Computed values

At the HSE06 level, rhombohedral NaLaTe2 (R-3m, rhombohedral) (remark: without LO-TO splitting) shows a maximum zone-center phonon frequency (no LO-TO splitting) of 156 cm-1.
At the HSE06 level, monoclinic Ga3Al2As3P2 (Cm, monoclinic) (+2.25% shear strain between [001] and [010]) (remark: without LO-TO splitting) shows a maximum zone-center phonon frequency (no LO-TO splitting) of 435 cm-1.
At the PET-OMat-S (machine-learned potential) level, hexagonal LaNi3Cu2 (P6/mmm, hexagonal) (-1.2% biaxial strain in the (0001) plane) (remark: without LO-TO splitting) shows a maximum zone-center phonon frequency (no LO-TO splitting) of 286 cm-1.
At the r2SCAN+D3(BJ) level, trigonal TiPt2S2Se4 (P3m1, trigonal) (at 1 GPa) (remark: without LO-TO splitting) shows a maximum zone-center phonon frequency (no LO-TO splitting) of 332 cm-1.
According to GGA-PBEsol, tetragonal ordered K0.5Rb0.5Au (P4/mmm, tetragonal) (remark: without LO-TO splitting) has a maximum zone-center phonon frequency (no LO-TO splitting) of 135 cm-1.
At the PET-MAD-S 1.6 (machine-learned potential) level, cubic LiTaIrAl (F-43m, cubic) (remark: without LO-TO splitting) shows a maximum zone-center phonon frequency (no LO-TO splitting) of 431 cm-1.
At the r²SCAN level, monoclinic Ag2PbSiS2Se2 (C2, monoclinic) (remark: without LO-TO splitting) shows a maximum zone-center phonon frequency (no LO-TO splitting) of 497 cm-1.
According to GGA-PBEsol, tetragonal ScGaAl2N4 (P4mm, tetragonal) (at 4 GPa) (remark: without LO-TO splitting) has a maximum zone-center phonon frequency (no LO-TO splitting) of 756 cm-1.
At the GGA-PBEsol level, tetragonal MgFe2SiP (I4mm, tetragonal) (remark: without LO-TO splitting) shows a maximum zone-center phonon frequency (no LO-TO splitting) of 465 cm-1.
According to GGA-PBEsol, monoclinic GaAl3As2PSb (Cm, monoclinic) (remark: without LO-TO splitting) has a maximum zone-center phonon frequency (no LO-TO splitting) of 386 cm-1.
At the HSE06 level, LaTi2Al4 (I4/mmm) (remark: without LO-TO splitting) shows a maximum zone-center phonon frequency (no LO-TO splitting) of 313 cm-1.
At the HSE06+D3(BJ) level, trigonal HfSn2S3Se3 (P3m1, trigonal) (remark: without LO-TO splitting) shows a maximum zone-center phonon frequency (no LO-TO splitting) of 350 cm-1.
At the GGA-PBEsol level, WSe3 (Im-3) (remark: without LO-TO splitting) shows a maximum zone-center phonon frequency (no LO-TO splitting) of 273 cm-1.
According to GGA-PBEsol, tetragonal LaHfAs (P4/nmm, tetragonal) (remark: without LO-TO splitting) has a maximum zone-center phonon frequency (no LO-TO splitting) of 189 cm-1.
At the PET-OMat-S (machine-learned potential) level, Ge2BiInTe5 (Cm) (remark: without LO-TO splitting) shows a maximum zone-center phonon frequency (no LO-TO splitting) of 170 cm-1.
According to HSE06, trigonal NiCo2Si2 (P3m1, trigonal) (remark: without LO-TO splitting) has a maximum zone-center phonon frequency (no LO-TO splitting) of 483 cm-1.
According to HSE06, monoclinic NaAlSe2 (C2/c, monoclinic) (-0.8% biaxial strain in the (001) plane) (remark: without LO-TO splitting) has a maximum zone-center phonon frequency (no LO-TO splitting) of 428 cm-1.
According to r²SCAN, orthorhombic Sr2RuRhFe2Si4 (C222, orthorhombic) (remark: without LO-TO splitting) has a maximum zone-center phonon frequency (no LO-TO splitting) of 443 cm-1.
At the HISS level, antiperovskite Sc3InN (Pm-3m, cubic) (remark: without LO-TO splitting) shows a maximum zone-center phonon frequency (no LO-TO splitting) of 487 cm-1.
According to PET-OMAD-S (machine-learned potential), tetragonal In4GaAs4Sb (I-4m2, tetragonal) (remark: without LO-TO splitting) has a maximum zone-center phonon frequency (no LO-TO splitting) of 232 cm-1.
At the HSE06 level, tetragonal Y3Rh2Ag (P4/mmm, tetragonal) (+0.75% biaxial strain in the (001) plane) (remark: without LO-TO splitting) shows a maximum zone-center phonon frequency (no LO-TO splitting) of 195 cm-1.
At the r²SCAN level, La3CoSn (Pm-3m) (+1.6% biaxial strain in the (111) plane) (remark: without LO-TO splitting) shows a maximum zone-center phonon frequency (no LO-TO splitting) of 119 cm-1.
According to MACE-MPA-0 (machine-learned potential), trigonal Y2S2Te (P-3m1, trigonal) (remark: without LO-TO splitting) has a maximum zone-center phonon frequency (no LO-TO splitting) of 262 cm-1.
According to r²SCAN, monoclinic InAl3N2As2 (Cm, monoclinic) (remark: without LO-TO splitting) has a maximum zone-center phonon frequency (no LO-TO splitting) of 519 cm-1.
At the PET-OMAD-S (machine-learned potential) level, monoclinic Sr4O3F2 (C2/m, monoclinic) (remark: without LO-TO splitting) shows a maximum zone-center phonon frequency (no LO-TO splitting) of 404 cm-1.
At the GGA-PBEsol level, CaSnSe2 (P4/mmm) (remark: without LO-TO splitting) shows a maximum zone-center phonon frequency (no LO-TO splitting) of 183 cm-1.
At the PET-OMAD-S (machine-learned potential) level, orthorhombic ZrNi5 (Cmmm, orthorhombic) (+1.6% uniaxial strain along [010], other dimensions held) (remark: without LO-TO splitting) shows a maximum zone-center phonon frequency (no LO-TO splitting) of 256 cm-1.
At the GGA-PBEsol level, orthorhombic lanthanum tantalate (-1% uniaxial strain along [010]) (remark: without LO-TO splitting) shows a maximum zone-center phonon frequency (no LO-TO splitting) of 816 cm-1. In the lab, unstrained LaTaO4 (P21/c) shows a highest zone-centre phonon of 832 cm⁻¹ (polycrystal, 97.5% dense, infrared reflectivity fit).
At the GGA-PBEsol level, tetragonal Ba2CrTaSO5 (I4mm, tetragonal) (remark: not the ground state; without LO-TO splitting) shows a maximum zone-center phonon frequency (no LO-TO splitting) of 702 cm-1.
At the r²SCAN level, Ga2PAs (P21/m) (remark: without LO-TO splitting) shows a maximum zone-center phonon frequency (no LO-TO splitting) of 380 cm-1.
At the r²SCAN level, tetragonal HfZrGe (P4/nmm, tetragonal) (remark: without LO-TO splitting) shows a maximum zone-center phonon frequency (no LO-TO splitting) of 224 cm-1.
According to r2SCAN+D3(BJ), BS (Fmm2) (remark: without LO-TO splitting) has a maximum zone-center phonon frequency (no LO-TO splitting) of 1016 cm-1. As measured, BS (rhombohedral, gamma-GaS type, R-3m) has a highest zone-centre phonon of 1047 cm⁻¹ (powder, 300 K, Raman spectroscopy).